Pb2CoZnS4 (lead cobalt zinc sulfide) [P4/mmm], at 1 GPa by BLYP -> density of states within about 0.2 eV of the Fermi energy 0.551 states/eV per atom, electron spin polarization in an energy window around E_F -71.64 %, maximum site-projected spin moment 1.291 Bohr magnetons
Zn2SSe [P3m1], +3% biaxial strain in the (0001) plane by revPBE+D3 -> volume 21.6 Å^3/atom
intermetallic CoPt [Imm2] by rSCAN -> magnetization M 1.16 μB/atom; vs experiment: CoPt (CuAu type, P4/mmm): saturation moment per atom = 1 μB (0 K, ordered state)
intermetallic AuAg2In2 [Aea2], at 8 GPa by DFT-PBE (remark: doubtful) -> density of states within about 0.2 eV of the Fermi energy 0.367 states/eV per atom
Nd2NiO4 (neodymium nickel oxide) [I4/mmm] by DFT-PBE (remark: not the ground state) -> lattice constant a 3.788 Å, c lattice constant 12.46 Å, crystallographic density D_x 7.640 g cm⁻³, average nearest-neighbor distance ⟨d_NN⟩ 2.100 Å; vs experiment: a = 3.81, c = 12.31 Å (K2MgF4 type)
CuFe5Se6 (copper iron selenide) [P-3m1] by DFT-PBE -> density of states within about 0.4 eV of the Fermi energy 0.932 states/eV per atom, electron spin polarization in an energy window around E_F -16.74 %, maximum site-projected spin moment 2.108 Bohr magnetons
Cd6Hg2MgZnTe10 [Pm], +2% biaxial strain in the (001) plane by PET-MAD-S 1.6 (machine-learned potential) -> energy difference ΔE with respect to the unstrained lattice 5.608 meV/atom, average in-plane normal stress (+ tensile, − compressive) 1.294 GPa
WSnS4 (tungsten tin sulfide) [Pmma], -0.5% uniaxial strain along [010] by PBE+D3(BJ) (remark: doubtful) -> density of states within about 0.4 eV of the Fermi energy 0.323 states/eV per atom
PbSi7 (lead silicide) [Pm] by PET-OMAD-S (machine-learned potential) -> volume 22.0 Å^3/atom
orthorhombic tridymite (silica) [C2221], +1% uniaxial strain along [100], other dimensions held by MACE-MPA-0 (machine-learned potential) -> energy difference ΔE with respect to the unstrained lattice 0.347 meV/atom, σ (uniaxial, tension positive) 0.706 GPa
Pb2SbCl [P3m1] by DFT-PBEsol -> enthalpy of formation -0.38 eV per atom
Ga3AlP4 (gallium aluminum phosphide) [Cm], -2% biaxial strain in the (010) plane by HSE06@PBE -> calculated minimum direct band gap 2.449 eV
VNbCB [R3m], +2% uniaxial strain along [0001] by PW91 -> volume 10.8 Å^3/atom
Ag2In2IClBr2 [P4mm] by DFT-PBEsol -> volume 33.1 Å^3/atom
SnSiO4 [Cmmm], +1.6% uniaxial strain along [100], other dimensions held by DFT-r2SCAN -> energy difference ΔE with respect to the unstrained lattice 3.936 meV/atom, σ (uniaxial, tension positive) 8.393 GPa
antifluorite sodium selenide, -1% biaxial strain in the (110) plane by DFT (LDA) (remark: doubtful) -> hole eff. mass (directional harmonic avg.) 0.696 m0
Ta6NbC7 (tantalum niobium carbide) [Immm], +1% biaxial strain in the (001) plane by MACE-MPA-0 (machine-learned potential) -> energy difference ΔE with respect to the unstrained lattice 4.781 meV/atom, average in-plane normal stress (+ tensile, − compressive) 6.715 GPa
LaLuF6 (lanthanum lutetium fluoride) [P2/m], +2.4% uniaxial strain along [010], other dimensions held by HSE06@PBE (remark: doubtful: the result may have an error that comes from the set-up or the analysis) -> calculated VBM–CBM gap 10.94 eV
SrGaGeH [P3m1], +2% biaxial strain in the (10-10) plane by DFT-r2SCAN -> calculated minimum direct band gap 0.733 eV
B2 TaRu by AM05 -> volume 15.4 Å^3/atom; vs experiment: volume = 16.19 Å³/atom (diffraction)
Ga2PAs [P3m1], on the lattice of Al2PAs by GW (G0W0 from PBE) -> calculated VBM–CBM gap 1.49 eV; vs experiment: unstrained Ga2PAs (alloy, F-43m): band gap = 2.0 eV (300 K)
α-cesium perrhenate [I41/amd] by HSE06@PBE -> calculated VBM–CBM gap 5.85 eV
K2SeCl3I3 [R3m], at 2 GPa by HSE06@PBE -> calculated VBM–CBM gap 1.69 eV
YSc4AlN6 (yttrium scandium aluminum nitride) [P4mm], -1% biaxial strain in the (001) plane by MACE-MPA-0 (machine-learned potential) -> volume 11.8 Å^3/atom
α-MgCl2 [R-3m] by PBE+D3(BJ) -> energy relative to the 1T phase 0.070 meV/atom
silver (Ag) [R-3m] by DFT-r2SCAN -> density of states within about 0.2 eV of the Fermi energy 0.265 states/eV per atom, ⟨v_F⟩ 14.01 10⁵ m/s
W3MoTe8 [P-6m2] by DFT-PBEsol (remark: doubtful) -> hole eff. mass (directional harmonic avg.) 0.504 m0
Ge2SbGaSe5 [P3m1] by rVV10 (remark: doubtful: the gap is so narrow that the bands may be crossed or inverted) -> calculated minimum direct band gap 0.405 eV
HFeSe2 [Pnnm], +4.5% biaxial strain in the (100) plane by DFT (LDA) -> lattice constant a 4.956 Å, unit cell dimension b 6.001 Å, c lattice constant 3.740 Å, crystallographic density D_x 6.414 g cm⁻³, average nearest-neighbor distance ⟨d_NN⟩ 1.879 Å, shortest bond length from Se to its first coordination sphere 1.705 Å
CuTiO2 (copper titanium oxide) [R-3m] by DFT-PBEsol (remark: without LO-TO splitting) -> highest Γ-point phonon frequency 682 cm^-1
intermetallic AgNi2Al [F-43m] by DFT-PBE -> density of states within about 0.2 eV of the Fermi energy 0.615 states/eV per atom, ⟨v_F⟩ 5.344 10⁵ m/s
SnSSe, free-standing 2D crystal, +2.4% uniaxial strain along a shortest lattice vector by DFT-r2SCAN -> conduction-band effective mass 0.35 m0